With r2SCAN, we obtain for γ-LiAlO$_2$ a formation energy of -3.0 eV per atom. As measured, it has a formation enthalpy of -1188 kJ/mol, or -3.079 eV/atom (298.15 K, isoperibol solution calorimetry).